DFT results

Formula; Space group; Case; Functional; Remark; Result; expt.
V2O5; P-1, No. 2; -; rVV10; -; "lattice constant b 6.621 Å; density 3.274 g/cm³; mean distance to the nearest neighbour 1.686 Å"; V2O5 (orthorhombic, Pmmn): density 3.35 g/cm³ (theoretical density)
La3GeS2; Immm; -; DFT-r2SCAN; -; "density 5.570 g/cm³; mean distance to the nearest neighbour 3.011 Å; mean distance from S to its 6 nearest neighbours 3.017 Å"; -
MgCdAsO4F; C2/c, No. 15; -; DFT-r2SCAN; without LO-TO splitting; highest zone-center phonon frequency 862 cm-1; -
HfRhAu2; P4/mmm; -; PET-OMat-S (machine-learned potential); -; bulk modulus 176 GPa; -
NiZnHf; I4mm, No. 107; -; DFT-PBEsol; -; "elastic constant C13 138.7 GPa; elastic constant C33 175.8 GPa; elastic constant C44 51.03 GPa; Drude plasma energy (mean over directions) 2.934 eV; Drude plasma energy (in the basal plane) 3.098 eV; Drude plasma energy (along c) 2.576 eV"; -
Ga2Al2BiSb3; C2; -; PET-MAD-S 1.6 (machine-learned potential); -; "shear modulus (Hill average) 26.56 GPa; Young's modulus (Hill average) 67.29 GPa; highest zone-centre vibration of the computed cell 311.1 cm⁻¹; energy of mixing from GaAlBi2 and GaAlSb2 in the I-42d structure 3.590 meV/atom; Poisson's ratio (Hill average) 0.267; longitudinal speed of sound in a polycrystal 3.961 km/s"; -
Pt2RhMo3; P4/mmm, No. 123; -; DFT-PBEsol; -; formation energy -0.3 eV/atom; -
SiGe5N8; Cc, No. 9; -; DFT-PBEsol; -; volume 12 Å³/atom; -
cubic TiS2; -; -; vdW-DF2; -; volume 21 Å³/atom; TiS2 (C2/m): volume 39.12 Å³/atom (diffraction)
AlSiCN; P3m1; +1.5% biaxial strain in the (11-20) plane; DFT-PBEsol; without LO-TO splitting; highest zone-center phonon frequency 778 cm-1; -
GaZnCsF6; P312, No. 149; -; DFT-r2SCAN; -; "density 4.017 g/cm³; mean distance to the nearest neighbour 2.037 Å; lattice constant a 5.287 Å; lattice constant c 6.523 Å; mean distance from the Ga site to its 6 nearest neighbours 1.903 Å"; -
CdPbNa2Cl6; R3, No. 146; +1% axial strain in the [1-100] direction; r²SCAN+rVV10; -; calculated smallest direct gap 4.174 eV; -
CoTa3; P4/mmm, No. 123; -; PET-OMat-S (machine-learned potential); -; "elastic constant C44 52.43 GPa; Poisson's ratio (Hill average) 0.396; longitudinal speed of sound in a polycrystal 4.097 km/s; transverse speed of sound in a polycrystal 1.702 km/s; elastic Debye temperature 226.1 K"; -
GaAl4P2As3; I-4m2; -0.75% uniaxial strain along [110]; DFT (LDA); -; "energy relative to the unstrained cell 0.316 meV/atom; uniaxial stress, positive in tension -0.619 GPa"; -
PtPd2MnO6; Cmmm, No. 65; -0.75% biaxial strain parallel to (001); PBEsol+DMFT; -; calculated band gap 0.0 eV; -
IrLiSe2; P-3m1, No. 164; constrained to the LiIrS2 lattice; DFT-r2SCAN; doubtful; static dielectric constant 17; -
AlRuZr4C2; P-6m2, No. 187; -; DFT-PBEsol; -; volume 16 Å³/atom; -
Mg3N2; P63/mmc, No. 194; -1.5% biaxial strain parallel to (0001); DFT-HSE06; without LO-TO splitting; highest zone-center phonon frequency 685 cm-1; -
LiIBr2; P63/mmc, No. 194; -; rev-vdW-DF2; -; volume 31 Å³/atom; -
GaIr2Hf; I4/mmm, No. 139; -; PET-OMat-S (machine-learned potential); -; formation energy -0.8 eV/atom; -
TiCoSi; P-62m; -; DFT-HSE06; without LO-TO splitting; highest zone-center phonon frequency 465 cm-1; -
cubic Laves phase Cr2Ta; -; (111) plane strained biaxially by +2.25%, remaining dimensions unchanged; DFT-PBEsol; -; "density of states within about 0.2 eV of the Fermi level 1.040 states/eV per atom; energy relative to the unstrained cell 23.35 meV/atom; mean in-plane stress, positive in tension 11.79 GPa"; -
Zn2MgO3; P3m1, No. 156; -; r²SCAN0; -; calculated band gap 4.0 eV; Zn2MgO3 (alloy, P63mc): band gap 3.99 eV (film, optical transmission)
SnTlAlHgBr4; Cm, No. 8; -; DFT-PBEsol; doubtful: the cell and its end members may not have kept one structure; energy of mixing from HgTl2SnBr4 and HgAl2SnBr4 in the C2/m structure -1.922 meV/atom; -